Computed values

r²SCAN run on Si2GeO6 [#21], +1% isotropic strain within the (010) plane finished: longest distance from Si to its first shell of neighbours = 1.615 Å, strain normal to the (010) plane = -1.233 %
r²SCAN run on PbCdSe2 [#166], +1.5% isotropic strain within the (0001) plane finished: lattice constant a = 4.248 Å, lattice constant c = 40.59 Å, density = 7.501 g/cm³, mean distance to the nearest neighbour = 2.953 Å, shortest distance from Se to its first shell of neighbours = 2.883 Å, longest distance from Se to its first shell of neighbours = 3.073 Å
PW91 run on Cs4BiTaF12 [P-3m1] finished: calculated band gap = 2.82 eV
PBE run on CuGaSSe [#156], +1% isotropic strain within the (11-20) plane finished: strain normal to the (11-20) plane = -1.028 %
PBEsol run on hexagonal CdTe, at p = 1 GPa finished: lattice constant a = 4.556 Å, lattice constant c = 7.476 Å, density = 5.932 g/cm³, mean distance to the nearest neighbour = 2.794 Å, shortest distance from Cd to its first shell of neighbours = 2.794 Å, longest distance from Cd to its first shell of neighbours = 2.797 Å [lab value: CdTe (wurtzite, P63mc) at ambient pressure: a = 4.57, c = 7.47 Å (298 K), density 5.9 g/cm³ (300 K)]
rSCAN run on ordered Mg0.2Hg0.2Zn0.6S [#160] finished: calculated smallest direct gap = 1.553 eV
PBEsol run on AgCrP2Se6, two-dimensional crystal, +3.6% in-plane uniaxial strain perpendicular to the shortest lattice vector, other dimensions fixed finished: ionization potential = 5.43 eV
PBE+D3(BJ) run on ordered W0.5Mo0.5Se2 [#187], +1% isotropic strain within the (0001) plane finished: mean electron effective mass = 0.53 electron masses
MACE-MPA-0 (machine-learned potential) run on MoRu2Co3 [#156] finished: volume = 12.9 Å³ per atom
PBE+D3(BJ) run on InGaCdO4 [#160] finished: calculated smallest direct gap = 0.595 eV
PBEsol run on TaNb2C3 [Cmmm] finished: volume = 11.0 Å³ per atom
r²SCAN run on CaZn2Sb2 [P-3m1], at 2 GPa finished: volume = 24.6 Å³ per atom [lab value: CaZn2Sb2 (P-3m1) at ambient pressure: volume 25.50 Å³/atom (diffraction)]
HSE06 run on 8H-SiC, +1.5% axial strain along [11-20] at fixed cross-section finished: calculated band gap = 2.57 eV [lab value: unstrained SiC (8H, P63mc): band gap 2.86 eV (indirect, exciton gap)]
LDA+U run on MgGeSn2O6 [#146] (remark: doubtful) finished: mean electron effective mass = 1.43 electron masses
GLLB-SC run on YInAl2N4 [#47], at p = 7.5 GPa finished: calculated smallest direct gap = 3.069 eV
HSE06 run on NiCl2, sheet, +1.2% biaxial strain in its plane finished: largest spin moment on one atom = 1.593 μB
PBE run on In3Al3Sb3PAs2 [#8], at p = 2 GPa finished: volume = 28.1 Å³ per atom
MACE-MPA-0 (machine-learned potential) run on InGaN2 [P3m1] finished: formation energy = -0.18 eV per atom
PBEsol run on β-Si3N4 [#176], starting from the P63 structure finished: volume = 10.6 Å³ per atom [lab value: volume 10.40 Å³/atom (295 K, diffraction)]
LDA+SOC run on Ge2SbGaTe5 [#156], +3% isotropic strain within the (0001) plane (remark: doubtful) finished: density of states within about 0.2 eV of the Fermi level = 0.253 states/eV per atom
PBEsol run on YCu2InO4 [C2/m] finished: formation energy = -1.79 eV per atom
HSE06@PBE run on Ga3AlO6 [Cm], +3% biaxial strain in the (001) plane, other dimensions held finished: calculated smallest direct gap = 3.963 eV [lab value: Al0.5Ga1.5O3 (alloy, monoclinic beta, C2/m): band gap 5.15 eV (film, XPS energy loss onset)]
SevenNet-0 (machine-learned potential) run on 10H-ZnS [P63mc], +3% biaxial strain in the (10-10) plane, other dimensions held finished: energy relative to the unstrained cell = 17.62 meV/atom, mean in-plane stress, positive in tension = 4.368 GPa
PBE run on MnFeGe2 [#4] finished: lattice constant a = 4.709 Å, lattice constant b = 4.713 Å, lattice constant c = 4.714 Å, density = 8.127 g/cm³, mean distance to the nearest neighbour = 2.389 Å, β of the conventional cell = 90.40 °
PBEsol run on CuSnO2, two-dimensional crystal, uniaxial strain of +1.6% in the sheet plane, transverse to the shortest primitive vector finished: mean distance to the nearest neighbour = 2.002 Å, height between the outermost atoms = 1.509 Å, shortest distance from Cu to its first shell of neighbours = 1.915 Å, longest distance from Cu to its first shell of neighbours = 1.951 Å, transverse strain in the plane = -0.715 %
r²SCAN+D3(BJ) run on HgSnSiO [#160] finished: density of states within about 0.2 eV of the Fermi level = 0.121 states/eV per atom
PBE run on ordered Mg0.25Zn0.5Hg0.25Se [#25] (remark: without LO-TO splitting) finished: highest zone-center phonon frequency = 293 cm⁻¹
PBE run on Rb2GeS3 [#12], +0.5% isotropic strain within the (100) plane finished: longest distance from S to its first shell of neighbours = 2.322 Å, strain normal to the (100) plane = -0.231 %
PET-OMAD-S+D3(BJ) (machine-learned potential) run on YSc2N3 [#164], uniaxial [1-100] strain of +0.8% finished: lowest optical phonon at the zone centre (negative if imaginary) = 157.2 cm⁻¹
LDA run on 1T-TiSe2, (0001)-plane biaxial strain: +1%, cell clamped out of plane finished: density of states within about 0.2 eV of the Fermi level = 0.322 states/eV per atom, mean Fermi velocity = 4.038 10⁵ m/s
HSE06@PBE run on ordered W0.75Mo0.25O3 [#107], -2.4% axial strain along [110] at fixed cross-section finished: calculated band gap = 2.00 eV
PBEsol run on PbSi5N8 [R-3m] (remark: doubtful) finished: hole mass (harmonic mean over directions) = 0.986 m_e